| Compound | Symmetry | System | experiment | Theory | Remark | Result |
|---|---|---|---|---|---|---|
| SnCu2Cl6 | No. 146 | (0001) in-plane biaxial strain of -1.5% | - | HSE06+D3(BJ) | - | frequency of the lowest Γ-point optical mode (negative values denote imaginary frequencies) 60.97 1/cm |
| Tl2Ba2O5 | No. 46 | (001) in-plane biaxial strain of -1.2% | - | PBEsol | - | E_strain 2.239 meV per atom; average in-plane stress (tensile positive) -1.686 GPa |
| Ta3Sn | Pm-3n | -0.5% uniaxial strain along [111] | - | r2SCAN | doubtful: the k-mesh, or the interpolation on it, may be too coarse | E_strain 0.011 meV per atom; uniaxial stress (tension positive) 0.102 GPa |
| Zn4S2SeTe | No. 121 | - | - | Stillinger-Weber (force field) | - | arithmetic mean of the Voigt and Reuss shear moduli 34.77 GPa; Hill Young's modulus EH 91.33 GPa; C11 118.0 GPa; C12 63.88 GPa; C13 63.69 GPa; C33 114.9 GPa |
| Pt2Mo-type Ni2V | No. 71 | (010) in-plane biaxial strain of -0.8% | - | PBEsol | - | frequency of the lowest Γ-point optical mode (negative values denote imaginary frequencies) 188.0 1/cm |
| RhNi3Al4 | Im-3m | - | - | rMS-RPBEl | - | E_form -0.77 eV/atom |
| lutetium tantalate (LuTaO4) | No. 63 | - | LuTaO4 (M'-type fergusonite, P2/a, P2/c): static permittivity = 16.2 (ceramic, 300 K, infrared reflectivity fit) | r2SCAN | - | total (electronic + ionic) dielectric constant 9.1 |
| YScO3 | Imma | - | - | r2SCAN | - | energy relative to the Pnma phase 67.34 meV per atom |
| SnTl2MgS4 | No. 121 | - | - | r2SCAN | - | conduction-band effective mass 0.36 mₑ |
| double perovskite barium zinc tungstate | - | - | - | DD-RSH-CAM | - | calculated band gap Eg 5.64 eV |
| GaIn3PSb3 | No. 6 | shear strain of +1.5% between the [001] and [010] directions | - | PBEsol | without LO-TO splitting | maximum zone-center phonon frequency (no LO-TO splitting) 283 1/cm |
| In2CaSiGe | No. 12 | - | - | rev-vdW-DF2 | doubtful: it includes the strain energy of another functional's geometry | formation energy referenced to the P-3m1 phases of CaIn2Ge2 and CaIn2Si2 1.034 meV per atom |
| Cu2BaSiS4 | No. 121 | - | - | LDA | without LO-TO splitting | maximum zone-center phonon frequency (no LO-TO splitting) 522 1/cm |
| Al7ZnSr2 | No. 115 | - | - | HSE12 | - | electronic density of states near the Fermi level (within about 0.2 eV) 0.184 states/eV per atom |
| thallium(I) hexafluorophosphate (TlPF6) | No. 166 | - | - | QSGW | - | calculated band gap Eg 10.58 eV |
| Nb4B2SnP | P-6m2 | - | - | r2SCAN | - | E_form -0.72 eV/atom |
| InZn2Sc | No. 123 | - | - | PBEsol | - | directionally averaged resistivity–mean free path product 9.145 10⁻¹⁶ Ω m²; resistivity–mean free path product in the basal plane 9.853 10⁻¹⁶ Ω m²; ρλ along the c-axis 7.997 10⁻¹⁶ Ω m²; polycrystalline Poisson's ratio ν (Hill average) 0.263; polycrystalline longitudinal sound velocity 4.592 km/s; S-wave velocity of the polycrystalline material 2.605 km/s |
| MoSeTe | No. 164 | - | - | optB88-vdW | - | frequency of the lowest Γ-point optical mode (negative values denote imaginary frequencies) 21.58 1/cm |
| HfTi2Au | P4/mmm | on the lattice of HfZr2Au | - | MS-B86bl | - | electronic density of states near the Fermi level (within about 0.2 eV) 1.152 states/eV per atom; mean Fermi velocity ⟨vF⟩ 1.937 10⁵ m/s |
| HfZrMoN3 | P63mc | - | - | optB88-vdW | - | electronic density of states near the Fermi level (within about 0.4 eV) 0.469 states/eV per atom |
| In6Ti | No. 225 | - | - | PBEsol | without LO-TO splitting | maximum zone-center phonon frequency (no LO-TO splitting) 179 1/cm |
| RuCaO4F | No. 12 | - | - | SevenNet-l3i5 (machine-learned potential) | - | E_form -1.70 eV/atom |
| GeSe2 | I-42d | - | a = 5.731, c = 9.691 Å (powder X-ray diffraction); GeSe2 (layered, α-GeS2 type, P21/c): density = 4.39 g/cm³ | r2SCAN | - | a-axis lattice constant 5.957 Å; c 9.534 Å; crystallographic density Dx 4.526 g/cm³; mean NN distance 2.372 Å; shortest Ge–neighbor distance in the first coordination shell 2.372 Å; maximum first-shell Ge–neighbour separation r_max 2.372 Å |
| IrGe | No. 198 | - | - | TM | doubtful: the cell isn't fully relaxed | electronic density of states near the Fermi level (within about 0.2 eV) 0.163 states/eV per atom |